formula & symmetry & case & theory & remark & result & experiment \\
\hline
TiMoNi4Ag2 & P-4m2 & - & r²SCAN+rVV10 & doubtful: it includes the strain energy of another functional's geometry & formation energy 0.25 eV per atom & - \\
Mg$_2$GaAl$_3$O$_8$ & R3m & +2.4% biaxial strain in the (10-10) plane & G0W0+BSE & - & refractive index n at 589 nm with electron-hole interaction 1.782 & - \\
Ti$_4$CoHg$_3$ & P4/mmm & - & HSE12 & - & volume per atom 17.4 Å³ per atom & - \\
Au$_2$CdGeS$_4$ & Pmn2$_1$ & -0.8% biaxial strain in the (100) plane & r2SCAN meta-GGA & - & length of lattice vector a 7.918 Å; cell length b 7.142 Å; c lattice constant 6.535 Å; ρ 6.356 g/cm^3; ⟨d$_{NN}$⟩ 2.296 Å; shortest Cd–X distance (X in the first shell) 2.541 Å & - \\
HgCd$_2$SSe$_2$ & Cm & - & PET-OMat-S+D3(BJ) (machine-learned potential) & without LO-TO splitting & highest Γ-point phonon frequency 262 1/cm & - \\
Zr$_4$MoCo & I422 & - & DFT (PBEsol) & - & optical reflectance for 589 nm light 63.63 %; refractive index at 589 nm 3.292; 589 nm extinction coefficient 4.218; refractive index at 193 nm 0.922; 193 nm extinction coefficient 2.426 & - \\
Hf4MoWPb2 & P4/mmm & +1% biaxial strain in the (100) plane & MACE-MPA-0 (machine-learned potential) & - & elastic strain energy 1.757 meV atom⁻¹; mean in-plane stress (negative in compression) 1.325 GPa & - \\
Li2USe3 & C2/m & - & HSE12 & - & maximum spin magnetic moment on a single atom 2.018 Bohr magnetons & - \\
Ag$_4$Cd$_2$SnGeS$_8$ & Pm & at 1.5 GPa & HSE06 hybrid DFT & - & calculated minimum vertical band gap 1.655 eV & - \\
Cu$_2$CdGeS$_2$Te$_2$ & Ama2 & - & r2SCAN meta-GGA & - & DOS within ~0.4 eV of E$_F$ 0.104 states/eV per atom; total energy with respect to the Fmm2-ordered phase 28.59 meV atom⁻¹ & - \\
USbBi & P4/nmm & +3.6% biaxial strain in the (100) plane & DFT (PBEsol) & - & total magnetic moment per atom 0.65 μ_B/atom & - \\
copper aluminum disulfide & P$\bar{4}$m2 & - & DD-RSH-CAM & - & calculated minimum vertical band gap 3.352 eV & CuAlS2 (I-42d): band gap 3.49 eV (300 K, optical) \\
C$_{26}$H$_{16}$Te$_2$ & P2$_1$/c & - & r²SCAN+D3(BJ) & - & formation energy 0.03 eV per atom & - \\
HgGaSe$_2$ & I4/mcm & at 2 GPa & HSE06 hybrid DFT & - & calculated E$_g$ 0.00 eV & - \\
V5Ru3 & P4/mmm & +2.25% biaxial strain in the (001) plane, other dimensions held & HSE06 hybrid DFT & - & calculated E$_g$ 0.00 eV & - \\
Y$_4$As$_3$Bi & Cmmm & - & PET-OMat-S (machine-learned potential) & - & volume per atom 26.4 Å³ per atom & - \\
ruthenium tetroxide & C2/c & +2% biaxial strain in the (001) plane & r²SCAN+D3(BJ) & - & elastic strain energy 0.734 meV atom⁻¹; mean in-plane stress (negative in compression) 0.618 GPa & - \\
CaMgPH & R$\bar{3}$m & - & MACE-MPA-0+D3(BJ) (machine-learned potential) & - & c$_{44}$ 47.80 GPa; Voigt-Reuss-Hill Poisson ratio ν$_{VRH}$ 0.195; polycrystalline longitudinal sound velocity 6.863 km/s; isotropic aggregate V$_S$ 4.226 km/s; Debye temperature Θ$_D$ from the average sound velocity 532.6 K & - \\
K$_2$ZrCl$_4$Br$_2$ & I4/m & - & SevenNet-0 (machine-learned potential) & - & c$_{44}$ 3.54 GPa; Voigt-Reuss-Hill Poisson ratio ν$_{VRH}$ 0.318; polycrystalline longitudinal sound velocity 2.053 km/s; isotropic aggregate V$_S$ 1.061 km/s; Debye temperature Θ$_D$ from the average sound velocity 110.8 K & - \\
MoPt$_4$ & I4/mmm & - & HSE06 hybrid DFT & - & volume per atom 15.0 Å³ per atom & - \\
CoNiAgAl$_3$ & I4/mmm & - & r2SCAN meta-GGA & - & length of lattice vector a 4.054 Å; c lattice constant 19.04 Å; ρ 6.503 g/cm^3; ⟨d$_{NN}$⟩ 2.509 Å & - \\
Co$_2$HfZr$_2$S$_8$ & C2/m & on the lattice of Mn2HfZr2S8 & PBEsol+SOC & - & total magnetic moment per atom 0.20 μ_B/atom & - \\
Y$_2$ScAlN$_4$ & C2/m & +2% uniaxial strain along [010], other dimensions held & DFT (PBEsol) & - & ⟨d$_{NN}$⟩ 2.264 Å; shortest Y–X distance (X in the first shell) 2.358 Å; longest center-to-vertex distance in the Y coordination polyhedron 2.392 Å & - \\
Fe$_5$BPb$_2$ & I4/mcm & - & PET-OMat-S (machine-learned potential) & - & wavenumber of the lowest-lying optical phonon at the Brillouin zone centre (negative if imaginary) -205.5 1/cm & - \\
CsBe$_4$As$_3$ & P4/mmm & - & HSE06 hybrid DFT & - & length of lattice vector a 3.794 Å; c lattice constant 10.40 Å; ρ 4.367 g/cm^3; ⟨d$_{NN}$⟩ 2.449 Å & - \\
ScAg$_2$BiS$_4$ & P2/m & - & r2SCAN meta-GGA & - & hole effective mass (harmonic mean over directions) 0.244 m₀; median photon energy hν for optical transitions 3.697 eV & - \\
Zr$_4$PtIn$_3$ & P4/mmm & - & optPBE-vdW & - & formation energy -0.47 eV per atom & - \\
MnCuCo4Sn2 & P4/mmm & +1.5% biaxial strain in the (001) plane & HISS & doubtful: it relaxed to a cell whose proportions differ from the given one's by over 8% & DOS within ~0.4 eV of E$_F$ 0.256 states/eV per atom; spin polarization near the Fermi level -21.50 %; maximum spin magnetic moment on a single atom 4.216 Bohr magnetons; elastic strain energy 2.550 meV atom⁻¹; mean in-plane stress (negative in compression) 1.693 GPa & - \\
InGa$_3$P$_3$Sb & P3m1 & - & r2SCAN meta-GGA & - & K$_0$ 70 GPa & - \\
V$_2$CoIrSi$_2$ & P$\bar{4}$m2 & - & r2SCAN meta-GGA & - & volume per atom 14.3 Å³ per atom & - \\
Ta$_5$W$_3$ & Im$\bar{3}$m & - & r2SCAN meta-GGA & without LO-TO splitting & highest Γ-point phonon frequency 196 1/cm & - \\
TiCo$_7$ & P$\bar{6}$m2 & +1.5% biaxial strain in the (0001) plane, other dimensions held & DFT (PBEsol) & doubtful & total magnetic moment per atom 1.06 μ_B/atom & - \\